beta-Ga2O3
functional: revPBE+D3
ε(0): 12.0
measured: static permittivity = 10 (β, monoclinic)

rhombohedral Bi2Te3 (space group R-3m)
functional: HSE06+D3
ε(0): 86.7
measured: static permittivity = 360 (in the basal plane, 298 K, from oscillator fit, free-carrier term separated, infrared reflectance)

B3 BeTe
functional: PBEsol
ε(0): 8.6

LiZnPO4 (space group No. 9)
functional: HSE06+D3
ε(0): 5.5

layered perovskite La2Ti2O7 (space group No. 4)
functional: B3LYP
ε(0): 52.7
measured: static permittivity = 50 (ceramic)

NiWO4 (space group P2/c)
functional: PBEsol
ε(0): 20.7
measured: static permittivity = 13.6 (298 K, epsilon22 component, 5-500 kHz)

BiSbTeSe2 (space group No. 160)
functional: revPBE
remark: it relaxed far from the starting structure
ε(0): 54.4
measured: BiSbTeSe2 (alloy, R-3m): static permittivity = 200 (in the basal plane, Drude-Lorentz fit of far-infrared reflectivity)

InBr (space group Cmcm)
functional: HSEsol
ε(0): 41.8
measured: static permittivity = 34.7

zinc-blende GaAs
functional: r2SCAN+rVV10
ε(0): 13.4
measured: static permittivity = 12.9 (zincblende)

seligmannite (PbCuAsS3)
functional: r2SCAN
ε(0): 18.3
measured: static permittivity = 40 (seligmannite, 295 K, at 2 GHz)

EuWO4 (space group I41/a)
functional: PBEsol+U
remark: on the crystal relaxed again in that
ε(0): 11.2
measured: static permittivity = 7.3 (scheelite type, at 450 kHz)

YInO3 (space group P63cm)
functional: BLYP
ε(0): 14.6
measured: static permittivity = 10 (hexagonal, 298 K, impedance analysis)

kyawthuite (BiSbO4) (space group C2/c)
functional: r2SCANh
ε(0): 19.0
measured: static permittivity = 20.1 (powder, dielectric measurement at 1 MHz)

alpha′-NaV2O5
functional: RPBE
ε(0): 11.4
measured: static permittivity = 7.7 (single crystal, along c, 300 K, oscillator fit to infrared reflectivity)

thenardite (Na2SO4)
functional: LDA
ε(0): 5.3
measured: static permittivity = 7.9 (298 K)

γ-CuI
functional: r2SCAN+D3
ε(0): 6.9
measured: static permittivity = 6.5

rutile ZnF2
functional: PBE+D3
ε(0): 8.3

paratellurite (TeO2)
functional: r2SCAN+rVV10
ε(0): 21.9
measured: static permittivity = 23.4 (single crystal, 298 K)

perovskite KZnF3
functional: HSEsol
ε(0): 9.0
measured: static permittivity = 8.85

beryllonite (NaBePO4) (space group P21/c)
functional: r2SCAN0
ε(0): 6.2

cubic BN
functional: HSEsol
ε(0): 6.6
measured: static permittivity = 7.1 (zincblende)

CsCl-type CsI (space group Pm-3m)
functional: r2SCAN+D4
ε(0): 6.8
measured: static permittivity = 6.59

Na3AlF6 (space group P21/c)
functional: PBE+D3
ε(0): 6.6
measured: static permittivity = 6 (bulk value)

cubic PbF2
functional: PBE+D3
ε(0): 29.6
measured: static permittivity = 29.3 (cubic, temperature doubtful, printed as about 20 K)